Calculated properties

| formula | symmetry | system | method | result | observed |
|---|---|---|---|---|---|
| tetragonal Hg2SeTe | P-4m2, #115 | +1.8% [110]/[001] shear strain | DFT-PBE | lowest Γ-point phonon frequency excluding acoustic modes (imaginary reported as negative) 16.13 cm^-1 | - |
| low cristobalite (silicon dioxide) | - | +1% uniaxial strain parallel to [110] | DFT-PBE | lowest Γ-point phonon frequency excluding acoustic modes (imaginary reported as negative) 16.93 cm^-1; mean electronic dielectric constant ε_∞ 2.208; directionally averaged long-wavelength refractive index 1.486 | unstrained SiO2 (P41212): electronic permittivity 2.2 (along c); unstrained SiO2 (low-cristobalite, P41212): refractive index 1.487 (at 589 nm, 298 K, synthetic, mean index, white light, immersion) |
| Cu2O | Pn-3m | - | PBE+U | lowest Γ-point phonon frequency excluding acoustic modes (imaginary reported as negative) 57.79 cm^-1 | - |
| trigonal WMo2 | P-3m1, #164 | -2.4% uniaxial strain parallel to [0001] | PET-OMAD-S (machine-learned potential) | lowest Γ-point phonon frequency excluding acoustic modes (imaginary reported as negative) 167.8 cm^-1 | - |
| rhombohedral GeSi3 | R3m, #160 | biaxially strained by +4.5% in the (0001) plane | Tersoff (force field) | lowest Γ-point phonon frequency excluding acoustic modes (imaginary reported as negative) 133.0 cm^-1 | - |
| NaScO2 | I41/amd | at 1.5 GPa | DFT-PBEsol | lowest Γ-point phonon frequency excluding acoustic modes (imaginary reported as negative) 127.1 cm^-1; mean electronic dielectric constant ε_∞ 4.223; directionally averaged long-wavelength refractive index 2.055; birefringence n_∥ − n_⊥ relative to the optic axis 0.011 | - |
| rhombohedral PbTiSb2 | R3m, #160 | -3.6% [0001] uniaxial strain, lateral dimensions fixed | DFT-PBE | lowest Γ-point phonon frequency excluding acoustic modes (imaginary reported as negative) 21.52 cm^-1 | - |
| orthorhombic NbOTe | Cmmm, #65 | - | PET-OMat-S (machine-learned potential) | lowest Γ-point phonon frequency excluding acoustic modes (imaginary reported as negative) 77.69 cm^-1 | - |
| In2GaAlS6 | R3 | - | DFT-PBEsol | lowest Γ-point phonon frequency excluding acoustic modes (imaginary reported as negative) 73.44 cm^-1 | - |
| NaPSSe | R3m | - | DFT-PBE | lowest Γ-point phonon frequency excluding acoustic modes (imaginary reported as negative) -102.0 cm^-1; mean electronic dielectric constant ε_∞ 14.40; directionally averaged long-wavelength refractive index 3.795 | - |
| monoclinic Ge4C | C2/m, #12 | - | GFN1-xTB (tight binding) | lowest Γ-point phonon frequency excluding acoustic modes (imaginary reported as negative) 47.02 cm^-1 | - |
| Cd2PI | P3m1 | -1.6% biaxial strain in the (0001) plane | rev-vdW-DF2 | lowest Γ-point phonon frequency excluding acoustic modes (imaginary reported as negative) 27.10 cm^-1 | - |
| LaAu | Cmcm | +1% biaxial strain in the (001) plane | PET-OMat-S (machine-learned potential) | lowest Γ-point phonon frequency excluding acoustic modes (imaginary reported as negative) 55.33 cm^-1 | - |
| tetragonal Sr2ZnN2 | I4/mmm, #139 | biaxially strained by +2% in the (001) plane | optB88-vdW | lowest Γ-point phonon frequency excluding acoustic modes (imaginary reported as negative) 109.2 cm^-1 | - |
| trigonal Y2GaAlN4 | P3m1, #156 | at a pressure of 3 GPa | DFT-PBE | lowest Γ-point phonon frequency excluding acoustic modes (imaginary reported as negative) 54.86 cm^-1 | - |
| orthorhombic AlInZr2N4 | Cmmm, #65 | - | PET-OMat-S (machine-learned potential) | lowest Γ-point phonon frequency excluding acoustic modes (imaginary reported as negative) 104.4 cm^-1 | - |